crystal  space group  system  lab value  theory  result
GaBr2I  C2/m  P = 1 GPa  -  HSE06+D3  volume 35.5 Å³/atom
PbSnNb10  C2/m  -  -  HSE06  volume 18.5 Å³/atom
Nb2NiPt3  C2  -  -  PET-OMat-S (machine-learned potential)  formation energy -0.59 eV/atom
In2BaO4  Fd-3m  -  In2BaO4 (P21/c): volume = 14.68 Å³/atom (diffraction)  r2SCAN  volume 16.1 Å³/atom